Within r2SCAN+rVV10, Cs2InCl4 (space group Cmmm, no. 65) is found to have a net moment of 0.00 μB per atom.
In experiments on Mg2B2O5 (suanite, P21/c), the refractive index is 1.639 (at 589 nm, biaxial crystal). dimagnesium diborate (space group P-1, no. 2) was studied in r2SCAN, of the electrons alone, at long wavelengths, where its birefringence equals 0.077 and its refractive index equals 1.641.
In the lab, Cs2LiScCl6 (R-3m) shows a volume of 27.66 Å³/atom (diffraction). Within r2SCAN+rVV10, Cs2LiScCl6 (space group P-3m1) is found to have a volume of 27.4 Å³ per atom.
Within r2SCAN, Nb12AlSiSb2 (space group Fm-3) is found to have an energy of formation of -0.33 eV per atom.
Within Boltzmann equation in r2SCAN, NaIrS2 (space group P-3m1, no. 164) is found to have a share of the lattice thermal conductivity that is tunnelling between modes at 300 K by the Boltzmann equation in r2SCAN of 0.0 %, a mean lattice thermal conductivity at 300 K by the Boltzmann equation in r2SCAN of 15.54 W/(m K), a ratio of the lattice thermal conductivity in r2SCAN at 300 K in the best direction to that in the worst of 8.4, a lattice thermal conductivity in r2SCAN at 300 K in the worst direction of 2.61 W/(m K) and a mean width of the phonons, as a share of their frequency, in r2SCAN at 300 K of 1.2 %.
LiRh (space group P-6m2, no. 187) was studied in r2SCAN, where its density equals 6.95 g/cm³, its cohesive energy equals 3.68 eV/atom and its states at Fermi level equals 0.54 per eV per atom.
Mo2MnB4 (space group Immm, no. 71) was studied in r2SCAN, where its volume equals 9.4 Å³ per atom.
K2In2Al3F13 (space group P-1) was studied in G0W0 from r2SCAN, where its calculated excess of the least direct gap over the band gap by G0W0, before the exciton equals 0.10 eV.
Na4Al3Ge3O12I (space group P-43n) was studied in r2SCAN (remark: without LO-TO splitting), where its top optical phonon equals 965 cm⁻¹.
Within r2SCAN, NaLi(NO3)2 (space group R-3, no. 148) is found to have an electronic permittivity of 2.38, a lowest optical vibration of 113 cm⁻¹, a highest vibration at Γ, with the longitudinal shift of 1494 cm⁻¹ and a polar coupling factor 1/ε∞ − 1/ε0 of 0.251.
K2P2O5F2 (space group C2/c, no. 15) was studied in r2SCAN+rVV10 (remark: without LO-TO splitting), where its top optical phonon equals 1287 cm⁻¹.
Sr2Nb2O5 (space group P4/mmm, no. 123) was studied in r2SCAN, where its ratio of the second-greatest to the greatest of the three principal plasma energies equals 0.71, its mean ε2 of the transitions between bands from 800 to 2500 nm equals 18.5, its mean absorption of a small sphere in water from 700 to 1350 nm equals 18.7 μm² per μm³ and its mean absorption of a small sphere in water from 400 to 700 nm equals 36.4 μm² per μm³.
Within r2SCAN, of the electrons alone, at long wavelengths, TaNS (space group Pmmn, no. 59) is found to have a birefringence of 1.148 and a refractive index of 3.079.
BaAu2Sc2O5 (space group P4/mmm, no. 123) was studied in r2SCAN, where its energy of formation equals -2.51 eV per atom.
KBaP (space group P63/mmc, no. 194) was studied in PBEsol, at 300 K with vibrations, where its volume at 300 K with vibrations by PBEsol equals 30.92 Å³ per atom.
Within HSE06, PtSiS (space group Pmn21) is found to have a calculated least direct gap of 2.31 eV.
CaSnS2 (space group I41/amd) (gap: own, wavelength: 589, thickness: 500) was studied in r2SCAN with independent particles and r2SCAN+rVV10's gap, where absorption reaches 1 per μm (remark: by direct transitions alone, 0.04 eV above the indirect gap), where its photon energy at which absorption reaches 1 per μm equals 0.83 eV.
Within PBE, from the optical spectrum, LuPtB (space group Pnma, no. 62) (wavelength: 633, thickness: 10) is found to have a plasma energy of the free electrons of 3.10 eV.
Within r2SCAN+rVV10, Cs2GeI2Cl2 (space group Fmm2, no. 42) is found to have a volume of 39.4 Å³ per atom.
Ba2RhH4 (space group I4/mmm) was studied in r2SCAN+rVV10, where its spin polarisation of the current, negative for the minority spin equals 22 %, its root-mean-square Fermi velocity equals 3.99 10⁵ m/s, its lowest plasma frequency of any direction equals 1.18 eV, its resistivity times mean free path equals 34.9 10⁻¹⁶ Ω m², its resistivity times mean free path, along the best axis equals 26.9 10⁻¹⁶ Ω m² and its resistivity times mean free path, along the worst axis equals 85.6 10⁻¹⁶ Ω m².
Within r2SCAN, NaLiRa2F6 (space group P4/mmm, no. 123) is found to have a density of 6.83 g/cm³, an energy above competing phases of 25 meV/atom and a cohesive energy of 4.74 eV/atom.
Within r2SCAN, from the Fermi surface, Li2PtGa (space group F-43m, no. 216) is found to have a mean plasma frequency of 7.58 eV.
NbPdPt (space group Imm2) was studied in r2SCAN, where its energy of formation equals -0.63 eV per atom.
Within r2SCAN+rVV10, Lu2GeC (space group P63/mmc, no. 194) is found to have a width of the hyperbolic range of photon energy of 0.78 eV, a chroma C* of 1, a lightness L* of 77, a redness a* of -1, a yellowness b* of 0.00 and a least plasma energy over polarisations of 1.05 eV.